First-principles data

According to WC, Mg4GeSiO8 (P3m1, #156) ([0001] axis strained by +1.6%, remaining dimensions unchanged) has an average electron effective mass of 0.40 m_e.
At the PBEsol level, Sc2InN3 (Immm, #71) (+2.4% isotropic strain within the (001) plane) shows a lowest optical-branch frequency at the BZ center (negative for an imaginary mode) of 130.3 cm^-1, a ⟨ε_∞⟩ of 9.727 and a n_avg (long-wavelength limit, mean over directions) of 3.119.
At the PET-OMat-S (machine-learned potential) level, ordered W0.375Mo0.625N (Pmm2, #25) (56% unlike-species pairs, Pmm2 ordering) shows a ΔE_f of -0.40 eV atom⁻¹.
According to WC, Ba2ZnS3 (Pnma) (-0.5% biaxial strain in the (001) plane) has a harmonic average of the effective mass of holes over crystal directions of 0.670 m_e, a total energy per atom referenced to zero strain of 0.340 meV atom⁻¹ and a direction-averaged in-plane stress σ_ip (positive for tension) of -0.453 GPa.
At the PBEsol level, Mn3Fe3Ga2 (Amm2) (+1.5% biaxial strain in the (010) plane) shows a first-shell Mn bond distance (max.) of 2.690 Å and a strain perpendicular to the (010) plane of -1.213 %.
At the mBJ level, SnSi2O6 (C2, #5) shows a calculated E_g (direct) of 5.714 eV.
At the PBE+D3(BJ) level, trigonal selenium (P3221, #154) (+3.6% isotropic strain within the (11-20) plane) shows a total energy per atom referenced to zero strain of 13.67 meV atom⁻¹ and a direction-averaged in-plane stress σ_ip (positive for tension) of 2.431 GPa.
According to PBEsol, Cu3TeS3Cl (R3m, #160) has a cell volume per atom of 19.4 Å³ per atom. In experiments on it, the volume is 20.25 Å³/atom (diffraction).
At the PBE level, ordered Sc0.5Al0.5N (P4/mmm, #123) (pressure: 3 GPa) shows a lowest optical-branch frequency at the BZ center (negative for an imaginary mode) of 162.5 cm^-1.
At the HSE06@PBE level, CaSrHf2O6 (P4/mmm) (at 10 GPa) shows a calculated E_g (direct) of 5.922 eV.
According to LDA, Pb2CGe (P3m1, #156) has a cell volume per atom of 24.4 Å³ per atom.
According to r²SCAN+D3(BJ)-ATM, CaSrTi2O6 (Amm2, #38) has a harmonic average of the effective mass of holes over crystal directions of 1.227 m_e.
According to rev-vdW-DF2, ordered MoSe0.5Te1.5 (P-6m2, #187) has an average electron effective mass of 0.67 m_e.
At the PBE0 level, Ag3ScF2Cl4 (I4/mmm, #139) shows a calculated band gap of 4.94 eV.
At the PET-OMat-S+D3(BJ) (machine-learned potential) level, Pb9TiO11 (P4) shows a cell volume per atom of 18.4 Å³ per atom.
At the LDA level, Mn2HfTiO6 (R3, #146) (remark: doubtful: it includes the strain energy of another functional's geometry) shows a ΔE_f of -2.92 eV atom⁻¹.
According to PBEsol, NdMn2Si2 (I4/mmm) (+1% uniaxial strain along [001]) has a cell parameter a of 3.862 Å, a c of 10.56 Å, a crystallographic density D_x of 6.545 g/cc, a ⟨d_NN⟩ of 2.483 Å, a minimum first-shell coordination distance d_min of Mn of 2.347 Å and a first-shell Mn bond distance (max.) of 2.347 Å. Experiment gives unstrained NdMn2Si2 (I4/mmm) a = 3.996, c = 10.478 Å (diffraction).
At the PBEsol level, Al4P2AsSb (Pmm2, #25) shows a cell parameter a of 4.022 Å, a b lattice parameter of 8.055 Å, a c of 5.691 Å, a crystallographic density D_x of 3.301 g/cc and a ⟨d_NN⟩ of 2.434 Å.
According to rev-vdW-DF2, MoCrTe4 (P-6m2, #187) has a D(E) averaged from about 0.2 eV below to about 0.2 eV above E_F of 0.410 states/eV per atom, a DOS spin polarization near E_F of 67.52 % and a largest local magnetic moment (spin contribution) of 2.308 μB.
At the GW (G0W0 from PBEsol) level, vacancy-ordered double perovskite rubidium hexachlorotellurate shows a calculated band gap of 4.06 eV. In experiments on Rb2TeCl6 (Fm-3m), the optical gap is 2.38 eV (300 K, diffuse reflectance).
At the HSE06@PBE level, Li2TaNbO6 (R-3, #148) (strained +1.5% in shear between [11-20] and [1-100]) shows a calculated band gap of 4.71 eV.
According to PBEsol, wurtzite AlAs (P63mc) (remark: without LO-TO splitting) has a highest optical phonon frequency at Γ of 357 cm^-1. As measured, AlAs (zinc blende, F-43m) has a highest zone-centre phonon of 363 cm⁻¹ (Raman).
According to PBEsol, MgNiH2 (P4/mmm, #123) has a D(E) averaged from about 0.2 eV below to about 0.2 eV above E_F of 0.172 states/eV per atom and a mean carrier speed at the Fermi energy of 7.904 10⁵ m/s.
According to PET-MAD-S 1.6 (machine-learned potential), HfW2MoN4 (P-3m1, #164) has a lowest optical-branch frequency at the BZ center (negative for an imaginary mode) of 93.88 cm^-1.